Simulation summary

| compound | space group | functional | cell volume per atom [Å^3/atom] | observed |
|---|---|---|---|---|
| BaNb6S8 | P-3 | r2SCAN+rVV10 | 18.3 | - |
| cubic Fe₃SiH | Pm3̄m, no. 221 | DFT-r2SCAN | 9.8 | - |
| cubic Nb₁₂SnGeSb₂ | Fm3̄, no. 202 | DFT-r2SCAN | 18.1 | - |
| Li2SrPb | Fm-3m | DFT-r2SCAN | 23.8 | - |
| orthorhombic Li₄MgWN₄ (lithium magnesium tungsten nitride) | Pmmn, no. 59 | DFT-r2SCAN | 11.1 | - |
| tetragonal xenon dichloride | P4₂/mnm, no. 136 | r2SCAN+D3 | 48.5 | - |
| rhombohedral Na₂AgSb (sodium silver antimonide) | R3m, no. 160 | r2SCAN+rVV10 | 24.1 | Na2AgSb (Cmcm): volume 26.50 Å³/atom (diffraction) |
| Sc2RhBr2 | P-3m1 | r2SCAN+rVV10 | 23.2 | - |
| Ge3As2Te6 | R-3m | r2SCAN+rVV10 | 27.1 | - |
| trigonal CaBi₂SnI₄ (calcium bismuth tin iodide) | P3̄m1, no. 164 | r2SCAN+rVV10 | 39.9 | - |
| trigonal K₂PdC₂ (potassium palladium carbide) | P3̄m1, no. 164 | DFT-r2SCAN | 23.8 | - |
| YbPtGe | Pnma | DFT-r2SCAN | 19.1 | - |
| P8O17 | Pm | DFT-r2SCAN | 13.3 | - |
| orthorhombic Y-Pt compound YPt₂ | Cmcm, no. 63 | DFT-r2SCAN | 19.3 | YPt2 (Fd-3m): volume 18.12 Å³/atom (diffraction) |
| Mg2RhH6 | I4/m | DFT-r2SCAN | 8.0 | - |
| monoclinic Li₆Zr₂O₇ (lithium zirconium oxide) | C2/c, no. 15 | DFT-r2SCAN | 10.4 | volume 10.46 Å³/atom (diffraction) |
| monoclinic gallium(III) selenide | - | r2SCAN+rVV10 | 24.6 | volume 24.56 Å³/atom (diffraction) |
| Ra2Pd2Ag | Immm | DFT-r2SCAN | 28.5 | - |
| rhombohedral Ca₂SiI₆ | R3̄, no. 148 | r2SCAN+rVV10 | 38.2 | - |
| hexagonal Rh-Pb-Bi compound Rh₄PbBi | P6̄m2, no. 187 | DFT-r2SCAN | 16.9 | - |
| hexagonal Y-Pd-In compound YPd₂In | P6₃/mmc, no. 194 | DFT-r2SCAN | 20.2 | - |
| monoclinic Sb₇As₅O₁₈ | Pc, no. 7 | HSE06+D3 | 16.0 | - |
| cubic Ca₃SbP | Pm3̄m, no. 221 | r2SCAN+rVV10 | 30.7 | - |
| rhombohedral Li₃Th(CN₂)₃(N₃) | R3̄m, no. 166 | DFT-r2SCAN | 12.7 | - |
| orthorhombic dicalcium ruthenate | Cmce, no. 64 | DFT-r2SCAN | 12.4 | Ca2RuO4 (Pbca): volume 12.69 Å³/atom (diffraction) |
| trigonal BaPb₂Cl₆ (barium lead chloride) | P31m, no. 157 | vdW-DF-cx | 27.3 | - |
| tetragonal Na₂BeSiTe₄ | I4̄2m, no. 121 | r2SCAN+rVV10 | 26.7 | - |
| TiP-type HfAs | - | DFT-r2SCAN | 19.7 | - |
| trigonal K₃ICl₄ | P3̄m1, no. 164 | DFT-PBE | 36.8 | - |
| cesium silver bismuth chloride double perovskite | - | DFT-r2SCAN | 31.6 | volume 31.43 Å³/atom (293 K, diffraction) |
| LiScPd2 | Fm-3m | DFT-r2SCAN | 15.7 | - |
| monoclinic Ta₂O₃BrCl₃ | C2/m, no. 12 | r2SCAN+D4 | 23.0 | - |